| formula | symmetry | experimental value | theory | volume per atom [Å³/atom] |
|---|---|---|---|---|
| AsNa3OS3 | No. 36 | - | r²SCAN | 21 |
| CuSr4 | No. 87 | - | r²SCAN | 43 |
| Al2Ni4ScTi | No. 123 | - | r²SCAN | 13 |
| G-phase Co16Hf6Si7 | - | - | r²SCAN | 12 |
| Li2S6Sc3Y | No. 12 | - | r²SCAN | 18 |
| Na2PaS6Sc2 | No. 12 | - | r²SCAN | 23 |
| C4N3Zr8 | No. 12 | - | r²SCAN | 13 |
| BaSn5 | No. 191 | - | r²SCAN | 30 |
| PdS2O6F2 | P-3 | - | r²SCAN+rVV10 | 14 |
| Ca2Mg2Zn | No. 166 | - | r²SCAN | 27 |
| Li3Pu2ZrS6 | C2/m | - | r²SCAN | 20 |
| FGe2NSr6 | No. 225 | - | r²SCAN+rVV10 | 26 |
| Y3Au2In9 | Immm | - | r²SCAN | 24 |
| C9H8MnO6 | No. 4 | volume 10.21 Å³/atom (293 K, diffraction) | r²SCAN+rVV10 | 9 |
| La3Rh4Zn7 | No. 12 | - | r²SCAN | 19 |
| Cr2Ni6Ru | No. 12 | - | r²SCAN | 11 |
| Na2MnGeBr6 | R3 | - | r²SCAN+U+rVV10 | 28 |
| Cl9Fr3P2 | No. 164 | - | r²SCAN+rVV10 | 30 |
| HfV4Ru5 | P4/mmm | - | r²SCAN | 14 |
| O4S3Sc4 | No. 38 | - | r²SCAN | 14 |
| In3Pt4SiY2 | No. 115 | - | r²SCAN | 20 |
| Ca9Ge3N2 | No. 164 | - | r²SCAN | 24 |
| In2La9Sn | No. 123 | - | r²SCAN | 33 |
| MnMoO6Sr2 | No. 1 | MnMoO6Sr2 (P21/c): volume 12.81 Å³/atom (diffraction) | r²SCAN+U | 12 |